When tetragonal Hf4O5 [I4/m, tetragonal] is calculated with PBEsol, the electronic density of states near the Fermi level (within about 0.2 eV) is 0.360 states/eV per atom.

When tetragonal Pb2BiTaO6 [P4/mmm, tetragonal] (under an applied pressure of 6 GPa) is calculated with PBEsol, the electronic density of states near the Fermi level (within about 0.2 eV) is 0.225 states/eV per atom.

We ran BEEF-vdW on rhombohedral InB4N2As3 [R3m, rhombohedral] and found that its electronic density of states near the Fermi level (within about 0.2 eV) is 0.131 states/eV per atom.

We ran LDA (VWN) on tetragonal Pd4Co5 [I4/mmm, tetragonal] (NSP calculation) and found that its electronic density of states near the Fermi level (within about 0.2 eV) is 2.812 states/eV per atom.

When TbPtAs [F-43m] is calculated with BEEF-vdW, the electronic density of states near the Fermi level (within about 0.2 eV) is 1.784 states/eV per atom, the average Fermi velocity is 0.426 10⁵ m/s, the spin polarisation in the vicinity of the Fermi level is -94.95 %, the modulus of rigidity (Hill average) is 23.06 GPa, the isotropic Young's modulus in the Voigt–Reuss–Hill (VRH) scheme is 63.58 GPa and the elastic stiffness constant C11 is 119.8 GPa.

When orthorhombic Nd2Cu2Cd [Immm, orthorhombic] is calculated with r2SCAN, the electronic density of states near the Fermi level (within about 0.2 eV) is 1.453 states/eV per atom, the spin polarisation in the vicinity of the Fermi level is 56.83 % and the maximum local spin moment is 3.008 Bohr magnetons.

When tetragonal SrAu2Ga2 [P4/nmm, tetragonal] (under an applied pressure of 3 GPa) is calculated with MS-PBEl, the electronic density of states near the Fermi level (within about 0.2 eV) is 0.414 states/eV per atom.

When monoclinic La3AsS [P21/m, monoclinic] is calculated with HSE06, the electronic density of states near the Fermi level (within about 0.2 eV) is 0.716 states/eV per atom.

When hexagonal ZrPdGa [P63/mmc, hexagonal] is calculated with r2SCAN, the electronic density of states near the Fermi level (within about 0.2 eV) is 0.509 states/eV per atom.

We ran LAK on CaPt2GaPb [P4/nmm] and found that its electronic density of states near the Fermi level (within about 0.2 eV) is 0.475 states/eV per atom.

When WC-type NbN [P-6m2] is calculated with TASK, the electronic density of states near the Fermi level (within about 0.2 eV) is 0.075 states/eV per atom.

When hexagonal YPt3B2 [P6/mmm, hexagonal] (in the YRu3B2 lattice) is calculated with HSE06, the electronic density of states near the Fermi level (within about 0.2 eV) is 0.532 states/eV per atom.

We ran AM05 on trigonal VTi2Si2C5 [P3m1, trigonal] (+3% (11-20) biaxial strain) and found that its electronic density of states near the Fermi level (within about 0.2 eV) is 0.511 states/eV per atom, its spin polarisation in the vicinity of the Fermi level is 23.93 % and its maximum local spin moment is 0.356 Bohr magnetons.

When rhombohedral Ru2Rh2Co [R3m, rhombohedral] is calculated with PBEsol, the electronic density of states near the Fermi level (within about 0.2 eV) is 1.246 states/eV per atom, the spin polarisation in the vicinity of the Fermi level is -7.23 % and the maximum local spin moment is 1.522 Bohr magnetons.

We ran SG4 on Sc4PdCo3 [R-3m] and found that its electronic density of states near the Fermi level (within about 0.2 eV) is 0.667 states/eV per atom.

When monoclinic Sn3Se4 [C2/m, monoclinic] (under an applied pressure of 4.5 GPa) is calculated with TM, the electronic density of states near the Fermi level (within about 0.2 eV) is 0.338 states/eV per atom.

When cubic Hf4BP3 [Pm-3m, cubic] (under an applied pressure of 6 GPa) is calculated with HSE06, the electronic density of states near the Fermi level (within about 0.2 eV) is 0.219 states/eV per atom.

When tetragonal Ti5Ru3 [P4/mmm, tetragonal] is calculated with TPSS, the electronic density of states near the Fermi level (within about 0.2 eV) is 0.712 states/eV per atom.

We ran r2SCAN on orthorhombic Au2SnBi [Pmmn, orthorhombic] (remark: doubtful: the average over energy may be far from the value at the Fermi level itself, and can even change the other way) and found that its electronic density of states near the Fermi level (within about 0.2 eV) is 0.420 states/eV per atom.

We ran PBEsol on cubic ordered NbW0.5Mo0.5 [Fm-3m, cubic] and found that its electronic density of states near the Fermi level (within about 0.2 eV) is 0.573 states/eV per atom and its average Fermi velocity is 8.245 10⁵ m/s.

We ran SCAN on tetragonal Ta2NbRu3 [P4/mmm, tetragonal] (under an applied pressure of 5 GPa) and found that its electronic density of states near the Fermi level (within about 0.2 eV) is 0.647 states/eV per atom.

When tetragonal ordered In0.25Al0.75As [I4/mmm, tetragonal] is calculated with r²SCAN-L, the electronic density of states near the Fermi level (within about 0.2 eV) is 0.485 states/eV per atom.

We ran HSE12s on monoclinic Mo5Co3Ni2 [Cm, monoclinic] (under an applied pressure of 10 GPa) and found that its electronic density of states near the Fermi level (within about 0.2 eV) is 0.550 states/eV per atom.

When Co2FeSi [Fm-3m] (+3% uniaxial strain along [111]) is calculated with LDA, the electronic density of states near the Fermi level (within about 0.2 eV) is 1.349 states/eV per atom, the average Fermi velocity is 1.995 10⁵ m/s, the spin polarisation in the vicinity of the Fermi level is -69.86 %, the maximum local spin moment is 2.523 Bohr magnetons, the magnetocrystalline anisotropy K per atom (K > 0 for an easy axis) is 0.015 meV/atom and the magnetocrystalline anisotropy energy per unit volume (positive values favor an easy axis) is 0.222 MJ/m³. When unstrained Co2FeSi (L2_1 full Heusler, Fm-3m) is measured, the ordered moment is 2.6 μB (for Fe, 300 K, XMCD at L2).